Simulation summary

compound & space group & case & theory & remark & cell volume per atom [Å^3/atom] & observed \\
\hline
AgMn2InTe4 & I-42m, #121 & -1.5% biaxial strain in the (001) plane & DFT (PBEsol) & - & 30 & - \\
Li2BaSbP & I4mm, #107 & - & PET-MAD-S 1.6 (machine-learned potential) & - & 23 & - \\
La6AsP3Se2 & C2, #5 & +0.8% biaxial strain in the (100) plane & PET-OMat-S (machine-learned potential) & - & 28 & - \\
K3AuSe2 & R-3c, #167 & - & DFT (r2SCAN) & - & 35 & volume 34.49 Å³/atom (diffraction) \\
NbZr5N6 & P4/mmm, #123 & - & DFT (r2SCAN) & - & 12 & - \\
ordered Ti0.5Zr0.5TaSi & I4mm, #107 & - & DFT (LDA) & - & 17 & - \\
Pt6Zn2N & Fm-3m, #225 & - & rev-vdW-DF2 & - & 15 & - \\
Cs3RhF6 & R-3 & - & PET-MAD-S 1.6 (machine-learned potential) & - & 21 & - \\
NaCaP & F-43m, #216 & - & optB86b-vdW & - & 25 & - \\
NbRuSi & P4/nmm, #129 & - & DFT (PBEsol) & - & 15 & - \\
CsYO2 & P63/mmc, #194 & - & DFT (PBEsol) & - & 18 & - \\
CdHgZnS3 & Pmm2, #25 & - & PET-OMat-S (machine-learned potential) & - & 24 & - \\
V3Al & P4/mmm, #123 & - & PET-OMat-S (machine-learned potential) & - & 14 & - \\
ScBrI2 & P21/m, #11 & - & DFT (r2SCAN) & - & 42 & - \\
ordered Ga0.5Al0.5As0.5Sb0.5 & Pmm2, #25 & - & PET-OMAD-S (machine-learned potential) & - & 26 & - \\
La2InFeO6 & R-3, #148 & - & hybrid DFT (HSE06) & not the ground state & 13 & - \\